Computed values

With GGA-PBEsol, we obtain for a rhombohedral ordered Sc<sub>0.75</sub>In<sub>0.25</sub>N(11-20) slab [R-3m, #166] (6.4 Å film) a CBM depth below vacuum of 3.07 eV.
With GGA-PBEsol, we obtain for the V<sub>Si</sub> (q = 0) defect (site 3 of 5) in rhombohedral ordered Ge<sub>0.25</sub>Si<sub>0.75</sub> [R3, #146] (24-atom cell, Si-rich) a formation enthalpy of 3.35 eV.
Calculations on a neutral H interstitial in InGa3Al2N6 [P3m1] (36-atom cell) with PBE+D3 yield a calculated maximum gap around the Fermi energy of 0.965 eV and a calculated occupied-unoccupied gap of 0.000 eV.
Calculations on the Zn<sub>Mg</sub> (q = 0) defect in trigonal ZnMg<sub>2</sub>O<sub>3</sub> [P-3m1, #164] (24-atom cell) with HSE06@PBE yield a calculated maximum gap around the Fermi energy of 4.588 eV and a calculated occupied-unoccupied gap of 4.588 eV.
Calculations on a (111) slab of cuprite (cuprous oxide) (5.0 Å film) with HSE03 yield a calculated minimum direct band gap of 1.744 eV. Experimentally, bulk Cu2O (Pn-3m) has a band gap of 2.17 eV (0 K, direct).
Calculations on ilmenite-type NaNbO3 [R-3] with GGA-PBEsol yield a lattice constant a of 5.327 angstrom and a lattice parameter c of 15.58 angstrom. Experiment gives NaNbO3 (R-3) a = 5.335, c = 15.611 Å (diffraction).
Calculations on an atomically thin sheet of trigonal ZrAsBr [P3m1, #156] (1 layer) with MACE-MPA-0+D3(BJ) (machine-learned potential) yield a cleaving energy of 0.56 J/m2.
Calculations on the (100) surface of Pt2Mo-type VNi2 [Immm] (5.0 Å film) with rev-vdW-DF2 yield an electron work function of 4.64 eV.
With PBE+D3(BJ), we obtain for an atomically thin sheet of 2H-tin disulfide [P-3m1, #164] (1 layer) a CBM depth below vacuum of 5.19 eV. Experiment gives SnS2 (P-3m1) an electron affinity of 4.2 eV.
With GGA-PBEsol, we obtain for tetragonal AlNiRuTi [P4mm, #99] a V/N of 13.1 Å³ per atom.
With r2SCAN+rVV10, we obtain for the Sc<sub>Sb</sub> (q = 0) defect in rhombohedral ScGeSbTe<sub>4</sub> [R3m, #160] (28-atom cell, from the pure elements) a formation enthalpy of -3.18 eV.
Calculations on a tetragonal BeLiAs(100) slab [P4/nmm, #129] (3.7 Å film) with GGA-PBEsol yield a valence band maximum below the vacuum level of 3.91 eV.
With GGA-PBE, we obtain for β-iron monoboride [Pnma, #62] (remark: doubtful: it includes the strain energy of another functional's geometry) a formation energy per atom of -0.32 eV per atom. Experimentally, it has a formation enthalpy of -71.2 kJ/mol (orthorhombic).
With MACE-MPA-0 (machine-learned potential), we obtain for a B2 MnNi(110) slab [Pm-3m, #221] (6.1 Å film) a surface energy γ of 1.65 J/m2.
Calculations on an atomically thin sheet of Ga<sub>3</sub>In<sub>3</sub>S<sub>3</sub>TeSe<sub>2</sub> with HSE06 yield a calculated band gap of 2.91 eV.
Calculations on the Hg<sub>Al</sub> defect (next to 4 N) in trigonal Al<sub>2</sub>Ga<sub>2</sub>N<sub>3</sub>As [P3m1, #156] (1 in 8) with GGA-PBE yield a lattice constant a of 3.369 angstrom, a lattice parameter c of 11.51 angstrom, a mean dopant–neighbour distance over the 4 closest atoms of 2.286 angstrom and a change in average atomic volume of 2.535 %.
With PET-OMat-S (machine-learned potential), we obtain for a rhombohedral TaTiC<sub>2</sub>(10-10) slab [R-3m, #166] (4.5 Å film) a surface energy γ of 3.75 J/m2.
Calculations on the V<sub>S</sub> (q = 0) defect (site 3 of 3) in monoclinic ordered MoSe<sub>1.25</sub>S<sub>0.75</sub> [Cm, #8] (24-atom cell) with r2SCAN+D3(BJ) yield a calculated maximum gap around the Fermi energy of 0.304 eV and a calculated occupied-unoccupied gap of 0.304 eV.
Calculations on a neutral In vacancy (4-fold site) in In3Te4 [Fd-3m] (28-atom cell) with r²SCAN (remark: doubtful) yield an electronic DOS in a window of about ±0.4 eV centered on the Fermi energy of 0.138 states/eV per atom.
Calculations on an atomically thin sheet of trigonal PbGeCTe [P3m1, #156] (2 layers) with LDA yield an electron work function of 3.65 eV.
Calculations on an atomically thin sheet of 1T-titanium diselenide (5 layers) with r2SCAN+rVV10 yield an electronic DOS in a window of about ±0.2 eV centered on the Fermi energy of 0.242 states/eV per atom.
With GGA-PBE, we obtain for a rhombohedral CuNiRu<sub>2</sub>(11-20) slab [R-3m, #166] (5.2 Å film) an electronic DOS in a window of about ±0.2 eV centered on the Fermi energy of 1.798 states/eV per atom.
Calculations on the Te<sub>I</sub> defect in NaCl-type thallium iodide (1 in 16) with GGA-PBEsol (remark: doubtful) yield a net spin magnetic moment per cell of 0.200 μ_B and a highest spin moment of any atom of 0.056 μ_B.
Calculations on a neutral Sn vacancy (site 2 of 2) in SnSi2 [P3m1] (24-atom cell, Sn-rich) with r²SCAN (remark: doubtful: it includes the strain energy of another functional's geometry) yield a formation enthalpy of 1.79 eV.